Calculated properties

Formula  Space group  Case  expt.  Theory  Remark  Result
Li2HfZnIn2  I4mm  -  -  LDA  -  volume 16.6 Å³ per atom
CsAg$_2$RhF$_6$  R$\bar{3}$  uniaxially strained by -0.8% along [11$\bar{2}$0]  -  r²SCAN+rVV10+SOC  -  volume 17.1 Å³ per atom
Mg$_2$Cd$_5$STe$_6$  R3m  biaxially strained by -1.2% in the (0001) plane  -  PET-MAD-S 1.6 (machine-learned potential)  -  E$_{strained}$ − E$_{unstrained}$ 1.956 meV per atom; average in-plane stress (σ$_{xx}$ + σ$_{yy}$)/2 (tensile > 0) -0.815 GPa
Zr$_2$TaRu$_6$Sn$_3$  Cmmm  -  -  r²SCAN+SOC  -  DOS within ~0.4 eV of E$_F$ 0.482 states/eV per atom
ScSbO$_4$  Cmmm  -  -  GGA-PBEsol  -  minimum optical phonon frequency ω$_{min}$ at the Γ point (imaginary modes negative) 116.3 cm⁻¹; orientationally averaged electronic relative permittivity ε$_r$,∞ 4.605; directionally averaged lattice thermal conductivity κ$_L$ at 300 K 29.38 W/mK; direction-averaged lattice contribution to the thermal conductivity at 300 K with every element isotopically pure 29.53 W/mK; long-wavelength index of refraction (isotropic average) 2.146
RbCsAg$_3$AuAs$_2$  Cm  -  -  HISS+SOC  -  volume 34.9 Å³ per atom
KRb₃H₄Po₄  Imm2, #44  -  -  GAM  -  calculated bandgap 0.00 eV
AlAu2Cu9  P-3m1  -  -  MACE-MPA-0 (machine-learned potential)  -  Hill-averaged shear modulus G$_H$ 43.77 GPa; aggregate Young's modulus Y (VRH) 118.3 GPa; Γ-point frequency of the computational cell's topmost phonon branch 284.9 cm⁻¹; mixing enthalpy with respect to Pm$\bar{3}$m AuCu$_3$ and Pm$\bar{3}$m AlCu$_3$ 12.18 meV per atom; Poisson's ratio (Hill) 0.352; polycrystalline longitudinal sound velocity 4.297 km/s
B$_3$PAsSb  Cm  -  -  PET-OMAD-S (machine-learned potential)  -  volume 14.1 Å³ per atom
zircon-type lutetium orthovanadate  -  biaxially strained by +2.4% in the (001) plane  unstrained LuVO4 (I41/amd): highest zone-centre phonon = 899 cm⁻¹ (Raman)  HSE06  without LO-TO splitting  highest-frequency Γ mode without LO–TO splitting 921 cm⁻¹
LuZr$_2$N$_3$  I4/mmm  -  -  r²SCAN+SOC  -  volume 12.4 Å³ per atom
In$_5$C$_3$N  P6$_3$mc  -  -  r²SCAN  -  formation energy per atom 0.66 eV/atom
NbTi3Sb2P2  P3m1  +3% uniaxial strain along [0001]  -  PET-OMat-S (machine-learned potential)  -  E$_{strained}$ − E$_{unstrained}$ 4.725 meV per atom; σ (uniaxial, tension positive) 3.083 GPa
MgCdSe$_2$  P$\bar{4}$m2  -  -  GGA-PBEsol  -  volume 27.1 Å³ per atom
NiAg$_2$Zn$_3$  P4/mmm  -  -  HSE06  -  volume 14.7 Å³ per atom
Ca$_2$PF  Pmmn  biaxially strained by +2% in the (001) plane  -  GW (G₀W₀@HSE06)  -  calculated E$_g$ (direct) 2.763 eV
GaSbSSe$_3$  P1  -  -  GGA-PBEsol  -  orientationally averaged effective hole mass (harmonic average) 0.349 m_e; Hill-averaged shear modulus G$_H$ 8.92 GPa; aggregate Young's modulus Y (VRH) 22.53 GPa; Poisson's ratio (Hill) 0.263; polycrystalline longitudinal sound velocity 2.431 km/s
Cs2LiAuF6  I4/mmm  +4.5% shear strain between [110] and [001]  -  r²SCAN  -  static k value 11.5
Ga2PbBr6  R3  -1.5% biaxial strain in the (0001) plane  -  HSE06+D3  -  (0001) out-of-plane strain 0.373 %
SnPbSSe  Cm  -  -  WC  doubtful: it includes the strain energy of another functional's geometry  formation energy per atom -0.48 eV/atom
BaSr$_2$ZnSi$_2$O$_8$  P$\bar{3}$m1  -  -  vdW-DF3-opt2  without LO-TO splitting  highest-frequency Γ mode without LO–TO splitting 984 cm⁻¹
CaZrCo2  P4/mmm  on the lattice of CaZrIr2  -  vdW-DF-cx  doubtful  mean Fermi speed 2.834 10⁵ m/s
Hf$_2$RhZn  Fm$\bar{3}$m  -  -  optPBE-vdW  without LO-TO splitting  highest-frequency Γ mode without LO–TO splitting 162 cm⁻¹
ZrPtCu$_2$  P4/mmm  -  -  AM05+SOC  -  calculated bandgap 0.00 eV
MgLaAgAu  R3m  -  -  GGA-PBEsol  -  DOS within ~0.2 eV of E$_F$ 0.676 states/eV per atom; mean Fermi speed 5.092 10⁵ m/s; Hill-averaged shear modulus G$_H$ 25.91 GPa; aggregate Young's modulus Y (VRH) 68.94 GPa; elastic constant C$_{11}$ 113.2 GPa; elastic constant C$_{12}$ 55.57 GPa
SrCaAuAg  F$\bar{4}$3m  -  -  PET-OMat-S (machine-learned potential)  -  Hill-averaged shear modulus G$_H$ 13.14 GPa; aggregate Young's modulus Y (VRH) 35.48 GPa; elastic constant C$_{11}$ 56.84 GPa; elastic constant C$_{12}$ 30.76 GPa; elastic constant C$_{44}$ 13.21 GPa; Poisson's ratio (Hill) 0.350
Y$_2$Zr$_2$PbSb  Imma  -  -  GAM  doubtful  mixing enthalpy with respect to P4/nmm YZrPb and P4/nmm YZrSb 2.858 meV per atom
Y6InBiO2  Fm-3m  +0.5% uniaxial strain along [110]  -  LDA  -  DOS within ~0.2 eV of E$_F$ 0.855 states/eV per atom; E$_{strained}$ − E$_{unstrained}$ 0.177 meV per atom; σ (uniaxial, tension positive) 0.489 GPa
AuGa$_2$AlSb$_4$  C2/m  -  -  GGA-PBEsol  without LO-TO splitting  highest-frequency Γ mode without LO–TO splitting 222 cm⁻¹
BiSbSTe$_2$  Cm  uniaxially strained by -2% along [010]  -  PET-OMAD-S+D3(BJ) (machine-learned potential)  -  volume 27.8 Å³ per atom
InAl$_3$N$_3$As  Pm  under 8 GPa pressure  -  r²SCAN  -  minimum optical phonon frequency ω$_{min}$ at the Γ point (imaginary modes negative) 80.61 cm⁻¹
WMo  P2$_1$/m  -  -  GGA-PBEsol  -  volume 15.5 Å³ per atom